PBE+U gives IrGd2Ge3 (P63/mmc, No. 194) a volume per atom of 21.1 Å³/atom. MS2 gives Ga (Cmce) (-1.2% biaxial strain in the (001) plane) a DOS within ~0.2 eV of EF of 0.196 states/eV per atom. CHGNet 0.3.0+D3(BJ) (machine-learned potential) gives C (Fd-3m) (-1.5% biaxial strain in the (001) plane) an E_strained − E_unstrained of 5.177 meV per atom and an average in-plane stress (tensile positive) of -10.11 GPa. When unstrained KF (Fm-3m) is measured, the band gap is 10.8 eV. GW (G₀W₀@PBEsol) predicts that KF (potassium fluoride) (Fm-3m, No. 225) ((111) in-plane biaxial strain of +3.6%) has a calculated band gap Eg of 9.29 eV. PBE+rVV10L predicts that Ag5Ir5YNa (Cmm2, No. 35) (under an applied pressure of 9 GPa) has a DOS within ~0.4 eV of EF of 0.613 states/eV per atom. DFT (PBEsol) predicts that BaCaMg4As4 (P2/m) (-2.4% biaxial strain in the (001) plane) has a volume per atom of 24.0 Å³/atom. PET-OMat-S (machine-learned potential) gives VWO4 (Cmmm, No. 65) (remark: doubtful: it relaxed to a cell whose proportions differ from the given one's by over 8%) a volume per atom of 11.5 Å³/atom. SevenNet-l3i5 (machine-learned potential) gives VCsBr3 (P63/mmc, No. 194) ((10-10) in-plane biaxial strain of +1.5%) (remark: not the ground state; without LO-TO splitting) a highest optical phonon frequency at Γ of 211 cm^-1. SevenNet-0 (machine-learned potential) gives Cu2NiFe2 (Immm, No. 71) (remark: without LO-TO splitting) a highest optical phonon frequency at Γ of 222 cm^-1. SevenNet-0 (machine-learned potential) predicts that Sn2ZnMgO6 (R3, No. 146) (+3% equibiaxial strain in (11-20), other strain components zero) has an E_strained − E_unstrained of 19.25 meV per atom and an average in-plane stress (tensile positive) of 7.985 GPa. DFT (PBEsol) predicts that an isolated sheet of ScBiSeTe2 (+4.8% uniaxial strain along the shortest lattice vector, other dimensions fixed) has an ionization potential (IP) of 5.57 eV. PET-OMat-S (machine-learned potential) gives Ru3HgC (Pm-3m) a lowest ω_opt(Γ) (< 0 if imaginary) of 69.29 cm^-1. DFT (PBEsol) predicts that Mg2CdZnO4 (P4/mmm) (+2% biaxial strain in the (110) plane, other dimensions held) has a lowest ω_opt(Γ) (< 0 if imaginary) of 82.65 cm^-1. HSEsol gives ordered Sc0.875In0.125N (P2/m, No. 10) a calculated band gap Eg of 1.36 eV. SCAN predicts that TiAlPbLaO6 (P42/mmc, No. 131) has a directional harmonic mean hole mass ⟨1/mh*⟩⁻¹ of 0.902 mₑ. PW91 predicts that Al4NiRh2Mn (Cmmm, No. 65) has a total magnetic moment per atom of 0.11 μB/atom. PET-OMAD-S (machine-learned potential) predicts that Au3NbSe4 (P-43m) has a K0 of 36 GPa. r2SCAN meta-GGA gives HfSTe (P3m1, No. 156) (-2% uniaxial strain parallel to [11-20]) a DOS within ~0.2 eV of EF of 0.195 states/eV per atom and an average electron speed at the Fermi level of 3.909 10⁵ m/s. DFT (PBE) predicts that Ga3As2Sb (P3m1, No. 156) has a volume per atom of 26.3 Å³/atom. DFT (PBE) gives InKH2O2 (Pm, No. 6) (remark: doubtful: the gap is so narrow that the bands may be crossed or inverted) a calculated min. direct gap of 0.067 eV. DFT (PBE) predicts that Mn4Fe8Ge3Si (R-3m) has a max. atomic spin moment ms of 2.610 μB. Experimentally, unstrained SnS2 (P-3m1) has a smallest direct gap of 2.88 eV (optical measurement). B3LYP predicts that berndtite (tin disulfide) (P-3m1, No. 164) ((0001) in-plane biaxial strain of -0.8%) has a calculated min. direct gap of 3.144 eV. DFT (PBE) gives NiPtV (C2/c, No. 15) ((001) in-plane biaxial strain of -1.2%) a DOS within ~0.2 eV of EF of 0.767 states/eV per atom. SevenNet-0 (machine-learned potential) predicts that Al4SnO8 (C2/m) (-0.75% biaxial strain in the (001) plane) has an E_strained − E_unstrained of 1.235 meV per atom and an average in-plane stress (tensile positive) of -2.426 GPa. DFT (PBE) predicts that ordered CdS0.5Se0.5 (Pm, No. 6) (uniaxially strained by -1.5% along [100], zero transverse strain) has an average electron effective mass of 0.10 mₑ. GFN1-xTB (tight binding) gives ordered Ga0.75Al0.25As (Pm, No. 6) ([001], [100] shear strain component = +1.5%) an E_strained − E_unstrained of 0.359 meV per atom and a shear stress τ of 0.336 GPa. DFT (PBE) gives Na12Au2CuAgO8 (Amm2) (-1% biaxial strain in the (001) plane) an E_strained − E_unstrained of 1.025 meV per atom and an average in-plane stress (tensile positive) of -0.917 GPa. revPBE predicts that Cu4KSe3 (P4/mmm, No. 123) has a DOS within ~0.2 eV of EF of 0.443 states/eV per atom. r2SCAN meta-GGA predicts that wurtzite boron arsenide (P63mc, No. 186) has a lowest ω_opt(Γ) (< 0 if imaginary) of 138.6 cm^-1. In experiments on unstrained ZnS (hexagonal (C6v)), the electron mass is 0.28 m_e (single crystal). r2SCAN meta-GGA gives 10H-zinc sulphide ((0001) in-plane biaxial strain of -0.8%) an average electron effective mass of 0.20 mₑ. DFT (PBE) predicts that Al2Co3C (P4332, No. 212) has a formation energy from the elements of -0.17 eV atom⁻¹. PET-MAD-S 1.6 (machine-learned potential) predicts that VSr2LuO6 (P4/mmm, No. 123) has a K0 of 138 GPa.